Calculated properties

## Cu$_2$(NH$_3$)$_4$SO$_4$ [P-42$_1$c]
r2SCAN+U results
atomic volume: 9 Å³ per atom

## Tl$_2$ZnSnTe$_4$ [I-42m]
r2SCAN+rVV10 results
atomic volume: 32 Å³ per atom

## Ti$_5$B$_4$C$_3$ [P-3m1]
DFT (r2SCAN) results
atomic volume: 9 Å³ per atom

## Mg$_5$ZrTa$_2$N$_8$ [P1]
DFT (r2SCAN) results
atomic volume: 11 Å³ per atom

## CuGeAsSe [R3m]
DFT (r2SCAN) results
atomic volume: 22 Å³ per atom

## TaBS [R3m]
r2SCAN+D4 results
atomic volume: 14 Å³ per atom

## K2Se5 [Cmcm]
r2SCAN+rVV10 results
atomic volume: 28 Å³ per atom

## (SF3)(BF4) [P21/m]
HSE06+D3 results
atomic volume: 14 Å³ per atom
measured: (SF3)(BF4) (Pnma): volume 13.77 Å³/atom (diffraction)

## PtBe$_4$Al [F-43m]
DFT (r2SCAN) results
atomic volume: 10 Å³ per atom

## Li2HfWN4 [Pmn21]
DFT (r2SCAN) results
atomic volume: 12 Å³ per atom

## Sn$_3$S$_4$ [Pm-3m]
r2SCAN+rVV10 results
atomic volume: 23 Å³ per atom

## Cs$_2$RbCa$_2$VMo$_2$O$_{12}$ [C2/c]
DFT (r2SCAN) results
atomic volume: 19 Å³ per atom